Calculated properties

crystal, symmetry, case, method, remark, result, experiment
MnCoNi2, Pmmm, -0.8% biaxial strain in the (001) plane, SevenNet-0 (machine-learned potential), not the ground state, atomic volume 11.0 A^3/atom, -
NaCl, Fm-3m, on the lattice of NaBr, PBE0, -, calculated bandgap energy 6.63 eV, "unstrained NaCl (NaCl type, Fm-3m): band gap 8.5 eV"
rock-salt MnTe, Fm-3m, on the lattice of CrTe, HSEsol, -, largest local spin magnetic moment μ_spin 4.525 μ_B, "unstrained MnTe (P63/mmc): ordered moment 4.62 μB (single crystal, for Mn, 2 K, single-crystal neutron diffraction)"
ferroelectric LiNbO₃, No. 161, "(11-20) biaxial strain, ε_∥ = +3%, ε_⊥ = 0", GGA-PBEsol, -, m_e* 1.27 m0, -
Ta5WN3, Cm, -1% biaxial strain in the (100) plane, GGA-PBE, -, average DOS within approximately ±0.2 eV of the Fermi level 0.447 states/eV per atom; strain energy per atom 4.701 meV atom⁻¹; mean in-plane stress (negative in compression) -5.466 GPa, -
AsCrO₄, No. 63, -, SCAN, not the ground state, m_e* 0.76 m0, -
vacancy-ordered double perovskite Br₆K₂Sn, No. 225, "(110) biaxial strain, ε_∥ = -1.5%, ε_⊥ = 0", GLLB-SC, -, calculated E_g (direct) 2.586 eV, -
Al₈C₃Sn₃, No. 12, -, r²SCAN, doubtful: it includes the strain energy of another functional's geometry, ΔH_f 0.21 eV atom⁻¹, -
TiNiGe, Pnma, at 6 GPa, LDA, -, atomic volume 12.8 A^3/atom, -
O₆Si₂Ti, No. 21, "(001) biaxial strain, ε_∥ = +2%, ε_⊥ = 0", GGA-PBE, -, calculated E_g (direct) 3.942 eV, -
PtS₄Sn, -, two-dimensional (2D) nanosheet, PW91, -, VBM depth below vacuum 6.19 eV, -
TaS2, -, "sheet, +2.4% biaxial strain in its plane", GGA-PBEsol, -, lowest ω_opt(Γ) (< 0 if imaginary) 214.9 cm^-1, -
ordered HfSn₀.₅Ge₀.₅O₄, No. 71, biaxially strained by -1.6% in the (001) plane, GGA-PBE, -, lattice parameter a 6.212 Å; b lattice parameter 6.628 Å; cell length c 6.818 Å; volumetric mass density 8.002 g/cm³; mean nearest-neighbour distance 1.972 Å; shortest bond length from Sn to its first coordination sphere 2.005 Å, -
NbS₈Sn₃, -, "two-dimensional (2D) nanosheet, +0.5% equibiaxial in-plane strain", CHGNet 0.3.0 (machine-learned potential), -, strain energy per atom 0.277 meV atom⁻¹; average in-plane stress (tensile positive) 0.211 N/m, -
ordered In₀.₂₅Al₀.₇₅P₀.₅Sb₀.₅, No. 6, -, GGA-PBE, -, ΔH_f -0.26 eV atom⁻¹, -
ordered Na₀.₅Li₀.₅Ge, No. 44, -, GGA-PBEsol, -, lattice parameter a 4.598 Å; b lattice parameter 7.049 Å; cell length c 6.350 Å; volumetric mass density 2.826 g/cm³; mean nearest-neighbour distance 2.571 Å, -